- demicheleite-(Br) (bismuth thiobromide) in #62: PBE+D3 theoretical energy gap 1.88 eV [measured: band gap = 1.95 eV (experimental value quoted from Springer Materials)]
- In in I4/mmm, +3% biaxial strain in the (001) plane: PBE density of states within about 0.2 eV of the Fermi energy 0.493 states/eV per atom, avg. Fermi velocity v_F 13.71 10⁵ m/s
- hafnium zirconate in #115, +2% biaxial strain in the (001) plane: PET-OMat-S (machine-learned potential) average volume per atom 11.8 Å^3/atom
- TiNiAl in #38, +3% uniaxial strain along [010]: PET-OMat-S (machine-learned potential) strain energy E_s 7.584 meV/atom, uniaxial normal stress (compression negative) 5.612 GPa
- YAlB₂N₄ in #6: PET-OMat-S (machine-learned potential) (remark: doubtful: the cell is unstable against strain in DFT) Voigt–Reuss–Hill shear modulus 45.27 GPa, polycrystalline Young's modulus (Hill) 124.4 GPa, isotropic Poisson ratio (VRH) 0.374, longitudinal sound velocity v_l (polycrystalline) 7.703 km/s, speed of sound (shear waves, polycrystal) 3.456 km/s, elastic Debye temperature θ_D 528.4 K
- TaNbAsP in #44, -2.4% biaxial strain in the (100) plane, other dimensions held: PBEsol (remark: doubtful: the k-mesh, or the interpolation on it, may be too coarse) density of states within about 0.2 eV of the Fermi energy 0.138 states/eV per atom
- In₅N₂P₂As in #119, +2% biaxial strain in the (001) plane: PBEsol average volume per atom 21.7 Å^3/atom
- Ge2Sc2O5 in P-3m1: LDA (remark: doubtful) direction-averaged hole mass m_h (harmonic mean) 1.744 m₀